DFT results

Calculations on zinc blende tin carbide [F-43m, #216] (under uniaxial strain of +1.6% in the [110] direction) with PBEsol yield an energy difference ΔE with respect to the unstrained lattice of 2.669 meV per atom and a uniaxial stress σ (positive in tension) of 3.522 GPa. With HSE06, we obtain for In₂ScYN₄ [Pmm2, #25] (under uniaxial strain of +0.8% in the [100] direction) a calculated Eg of 2.30 eV. With PBE, we obtain for Cd₃CuNiP₁₀ [R3m, #160] a magnetic moment per atom of 0.00 μB/atom. Calculations on Ag3PO4 [C2/c] (+1% biaxial strain in the (010) plane) with PET-OMat-S (machine-learned potential) yield an energy difference ΔE with respect to the unstrained lattice of 0.631 meV per atom and an average in-plane stress (tensile positive) of 0.680 GPa. With r2SCAN, we obtain for NaLaZr2O6 [P4/mmm] a V/N of 13.9 Å3/atom. With PBEsol, we obtain for AlGa₂P₃ [I-4m2, #119] (under uniaxial strain of +1% in the [100] direction) an energy difference ΔE with respect to the unstrained lattice of 0.778 meV per atom and a uniaxial stress σ (positive in tension) of 1.310 GPa. With HSE06@PBE, we obtain for SiPCl [P1, #1] a calculated Eg of 1.33 eV. With PBE+U, we obtain for Co₅NbO₈ [R-3m, #166] a magnetic moment per atom of 0.14 μB/atom. With PBE, we obtain for AlAuCu₂ [F-43m, #216] a mean density of states in a window of roughly ±0.2 eV centred on EF of 0.270 states/eV per atom and an average electron speed at the Fermi level of 12.10 10⁵ m/s. With PBEsol, we obtain for Ga3AlAs4 [Cm] (-1% biaxial strain in the (001) plane) a maximum first-shell bond length around gallium of 2.449 Å and a perpendicular strain ε⊥ along the (001) normal of 0.759 %. Calculations on MoRe₂O₉ [P4/mmm, #123] with PBE yield a cell length a of 3.782 Å, a cell length c of 11.37 Å, a calculated density of 6.251 g/cm^3 and a nearest-neighbor distance averaged over all atoms of 1.878 Å. With PBE, we obtain for Ge2SeTe [R-3m] a V/N of 24.9 Å3/atom. With PBE, we obtain for cubic perovskite HgCsF₃ a V/N of 20.3 Å3/atom. Measurements on it find a volume of 19.09 Å³/atom (diffraction). With r2SCAN, we obtain for Ru₃TaTi₂Ge₃ [Amm2, #38] a mean density of states in a window of roughly ±0.2 eV centred on EF of 0.513 states/eV per atom. With PBEsol, we obtain for CSi₇ [R3m, #160] a V/N of 17.5 Å3/atom. With PBE, we obtain for sodium bismuth sulfide [R-3m, #166] ([11-20] axis strained by +3%, remaining dimensions unchanged) a calculated minimum direct band gap of 1.548 eV. When NaBiS2 (alloy, Fm-3m) is measured, the band gap is 1.4 eV (nanostructure, optical absorption). Calculations on PdCoSi₂ [P2₁, #4] with MACE-MPA-0 (machine-learned potential) yield a min. optical phonon freq. at Γ (imag. as negative) of 81.68 cm⁻¹. With spline MEAM (force field), we obtain for Mo [Im-3m] (at 10 GPa) a V/N of 15.3 Å3/atom. Experimentally, Mo (Im-3m) at ambient pressure has a volume of 15.59 Å³/atom (diffraction). With PBEsol, we obtain for TiMo3N4 [P2/m] (+1.6% biaxial strain in the (001) plane) a mean density of states in a window of roughly ±0.2 eV centred on EF of 0.426 states/eV per atom, an energy difference ΔE with respect to the unstrained lattice of 10.25 meV per atom and an average in-plane stress (tensile positive) of 10.67 GPa. Calculations on BST50 [I4mm, #107] with rSCAN (remark: doubtful: it includes the strain energy of another functional's geometry) yield an E − E(Pmm2 ordering) of 7.796 meV per atom. With PBEsol, we obtain for scheelite-type CaMoO4 [I41/a] (-1% biaxial strain in the (001) plane) a calculated Eg of 3.37 eV. In experiments on unstrained CaMoO4 (tetragonal scheelite, I41/a), the band gap is 3.79 eV (powder, UV-vis diffuse reflectance). Calculations on AlTi₂Hf₂N₃ [P-3m1, #164] (under an applied pressure of 16 GPa) with PW91 yield a mean density of states in a window of roughly ±0.4 eV centred on EF of 0.259 states/eV per atom. With PBE, we obtain for NiVSi [F-43m, #216] a mean density of states in a window of roughly ±0.2 eV centred on EF of 1.321 states/eV per atom, an average electron speed at the Fermi level of 1.356 10⁵ m/s, a near-EF spin polarization of 83.67 % and a largest local spin magnetic moment μ_spin of 0.809 Bohr magnetons. Calculations on TiZrBa₂O₆ [Fm-3m, #225] (+3% biaxial strain parallel to (001)) with rigid-ion Morse (force field) yield an energy difference ΔE with respect to the unstrained lattice of 18.74 meV per atom and an average in-plane stress (tensile positive) of 6.889 GPa.